We ran PET-OMat-S (machine-learned potential) on Pb₂Zn₅S₅Te₂ (R3m) and found that its enthalpy of formation is -0.51 eV atom⁻¹. As measured, Sc2O2S (hexagonal, P63/mmc) has a formation enthalpy of -1828 kJ/mol, or -3.789 eV/atom (298 K). When Sc₂O₂S (P3̄m1) is calculated with GGA-PBEsol, the enthalpy of formation is -3.15 eV atom⁻¹. When Zn₂AgB (R3m) is calculated with r²SCAN, the enthalpy of formation is 0.51 eV atom⁻¹. When Ga₇As₂Sb₅ (R3m) is calculated with GGA-PBEsol, the enthalpy of formation is -0.15 eV atom⁻¹. We ran DFT-LDA on Ba₃AlO (Pm3̄m) and found that its enthalpy of formation is -1.19 eV atom⁻¹. When Ge₂BiSbTe₅ (Cm) is calculated with MACE-MPA-0 (machine-learned potential), the enthalpy of formation is -0.12 eV atom⁻¹. We ran PET-OMat-S (machine-learned potential) on Au₅Si (P6̄2m) and found that its enthalpy of formation is 0.08 eV atom⁻¹. When Sc₄Zr₂ZnGaC₂ (I4/mmm) is calculated with GGA-PBEsol, the enthalpy of formation is -0.59 eV atom⁻¹. In experiments on BaSi2 (Pnma), the formation enthalpy is -140 kJ/mol, or -0.484 eV/atom (powder, Knudsen effusion vapour pressures). When BaSi₂ (I4₁/amd) is calculated with HSE (remark: doubtful: it includes the strain energy of another functional's geometry), the enthalpy of formation is -0.32 eV atom⁻¹. We ran optB88-vdW on Zn2GeSiP4 (I-42m) (remark: doubtful: it includes the strain energy of another functional's geometry) and found that its enthalpy of formation is -0.25 eV atom⁻¹. We ran AM05 on NbPt₃ (I4/mmm) (remark: doubtful: it includes the strain energy of another functional's geometry) and found that its enthalpy of formation is -0.67 eV atom⁻¹. When Ca₂In₄S₅O₃ (Cm) is calculated with r2SCAN+D3(BJ)-ATM (remark: doubtful: it includes the strain energy of another functional's geometry), the enthalpy of formation is -1.59 eV atom⁻¹. When LuBrI₂ (P2₁/m) is calculated with HSE06+D3(BJ), the enthalpy of formation is -1.96 eV atom⁻¹. We ran HSE on La₂Ag₂ZnHgGa₄ (C222) and found that its enthalpy of formation is -0.53 eV atom⁻¹. When Cu2CdTiSTe3 (Cm) is calculated with GGA-PBEsol, the enthalpy of formation is -0.35 eV atom⁻¹. When Sc4In2YN7 (R3m) is calculated with GGA-PBEsol, the enthalpy of formation is -1.36 eV atom⁻¹. We ran HSE on MgZn₇S₆Se₂ (P3m1) (remark: doubtful: it includes the strain energy of another functional's geometry) and found that its enthalpy of formation is -1.01 eV atom⁻¹. When CoAl₂ (P6̄2m) is calculated with HSE, the enthalpy of formation is -0.26 eV atom⁻¹. We ran HSE on Cu₂ZnGeS₃Te (Cm) and found that its enthalpy of formation is -0.48 eV atom⁻¹. We ran SG4 on Ca₂RhLiN (P4/mmm) and found that its enthalpy of formation is -0.43 eV atom⁻¹. When SrAu₂Zn (R3̄m) is calculated with r²SCAN, the enthalpy of formation is -0.61 eV atom⁻¹. When Li₄SrP₂ (R3̄m) is calculated with PET-OMat-S (machine-learned potential), the enthalpy of formation is -0.85 eV atom⁻¹. When V₄Pt (C2/m) is calculated with GGA-PBEsol, the enthalpy of formation is -0.28 eV atom⁻¹. We ran vdW-DF-cx on RuIr₃ (Pmmm) and found that its enthalpy of formation is -0.02 eV atom⁻¹.